Calculations on BaP3 in C2/m, no. 12 (under biaxial strain of +3% in the (100) plane) with DFT (r2SCAN) yield a lattice constant a of 11.52 Å, a cell length b of 7.925 Å, a c of 4.921 Å, a ρ_calc of 3.702 g/cm³, a mean nearest-neighbour (NN) spacing of 2.465 Å and a shortest center-to-vertex distance in the P coordination polyhedron of 2.191 Å.

With DFT (r2SCAN), we obtain for AgCuFr2Te4Ti in C222, no. 21 a volume of 35.7 Å^3/atom.

With hybrid DFT (HSE06), we obtain for CsFH2Sr in P4/mmm, no. 123 (external pressure of 0.5 GPa) (remark: without LO-TO splitting) a maximum zone-center phonon frequency (no LO-TO splitting) of 1058 cm^-1.

Calculations on Cu2ZrS3 in C2/m with hybrid DFT (HSE06) yield a theoretical lowest direct bandgap of 1.605 eV.

With r2SCAN+rVV10, we obtain for LaNiY2 in P4mm, no. 99 an E_f of -0.07 eV atom⁻¹.

With DFT (r2SCAN), we obtain for ordered AlP0.25As0.75 in P-4m2, no. 115 an E_f of -0.66 eV atom⁻¹.

With DFT (r2SCAN), we obtain for C3Ge2Si3 in P3m1, no. 156 (under +1.5% shear between [11-20] and [1-100]) (remark: without LO-TO splitting) a maximum zone-center phonon frequency (no LO-TO splitting) of 809 cm^-1.

Calculations on CoCu2S4Si in Pc, no. 7 with hybrid DFT (HSE06) (remark: not the ground state) yield a volume of 18.2 Å^3/atom. In experiments on CoCu2S4Si (I-42m), the volume is 17.87 Å³/atom (diffraction).

With DFT (r2SCAN), we obtain for CoCuW2 in Pmm2, no. 25 (in the W2CoPt lattice) an electronic DOS in a window of about ±0.2 eV centered on the Fermi energy of 0.763 states/eV per atom, a mean Fermi speed of 3.428 10⁵ m/s, a ħω_p (directional average) of 4.636 eV and a ⟨ρλ⟩ (orientational average) of 9.536 10⁻¹⁶ Ω m².

Calculations on r-BN (uniaxial strain ∥ [11-20]: -2%) with r2SCAN+rVV10 (remark: without LO-TO splitting) yield a maximum zone-center phonon frequency (no LO-TO splitting) of 1421 cm^-1. As measured, unstrained BN (rhombohedral, ABC stacking, R3m) has a highest zone-centre phonon of 1366 cm⁻¹ (powder, Raman spectroscopy).

With HSE06+D3, we obtain for PNO2F6 in C2/m (at 1 GPa) a volume of 11.6 Å^3/atom.

Calculations on CdGaSc in P-6m2, no. 187 with PET-OMat-S (machine-learned potential) yield an isotropic shear modulus μ (Hill approximation) of 38.84 GPa, a polycrystalline Young's modulus (Hill) of 98.59 GPa, a stiffness matrix element C11 of 128.8 GPa, a stiffness matrix element C12 of 54.62 GPa, a stiffness matrix element C13 of 45.85 GPa and a stiffness matrix element C33 of 98.22 GPa.

Calculations on L12 CrNi3 with DFT (r2SCAN) yield a volume of 11.0 Å^3/atom.

With DFT (PBEsol), we obtain for Hg3S4TeZn2 in R3m, no. 160 a volume of 24.5 Å^3/atom.

Calculations on NiAs-type BeTe with MGGAC yield an electronic DOS in a window of about ±0.2 eV centered on the Fermi energy of 0.086 states/eV per atom.

Calculations on V4WRu in Cmmm (-3% biaxial strain in the (001) plane) with DFT (r2SCAN) yield an electronic DOS in a window of about ±0.2 eV centered on the Fermi energy of 0.480 states/eV per atom, an elastic strain energy of 32.73 meV atom⁻¹ and a ⟨σ∥⟩ (tension positive) of -13.58 GPa.

With PET-OMAD-S (machine-learned potential), we obtain for Cs2PtS2 in Immm, no. 71 an isotropic shear modulus μ (Hill approximation) of 17.59 GPa, a polycrystalline Young's modulus (Hill) of 45.30 GPa, a Poisson's ratio (Voigt–Reuss–Hill average) of 0.288, an isotropic aggregate VP of 3.073 km s⁻¹, a polycrystalline shear wave velocity of 1.677 km s⁻¹ and a Debye temperature from elastic constants of 183.6 K.

With DFT (PBEsol), we obtain for In3O8ScSr2 in Cm, no. 8 an incompressibility of 143 GPa.

Calculations on AsCu4Mg4P3 in I4mm, no. 107 with DFT (PBEsol) yield a polycrystalline shear wave velocity of 3.031 km s⁻¹ and a Debye temperature from elastic constants of 407.4 K.

With SG4, we obtain for B2Ir3Sr in P6/mmm, no. 191 an E_f of -0.48 eV atom⁻¹.

With CAM-B3LYP, we obtain for CdF6InMo in P312, no. 149 a total magnetic moment per atom of 0.33 μ_B/atom.

Calculations on Y3TaS7 in Cmcm with MACE-MPA-0 (machine-learned potential) (remark: without LO-TO splitting) yield a maximum zone-center phonon frequency (no LO-TO splitting) of 422 cm^-1.

With hybrid DFT (HSE06), we obtain for KLiNb2O6 in R3, no. 146 (remark: doubtful: the cell and its end members may not have kept one structure) an energy of mixing ΔE_mix (reference states: LiNbO3 and KNbO3, both in space group R3c) of 49.67 meV atom⁻¹.

With optB88-vdW, we obtain for Ag2As2BaCa in P-3m1, no. 164 (under biaxial strain of +2% in the (11-20) plane) a theoretical E_gap of 0.00 eV.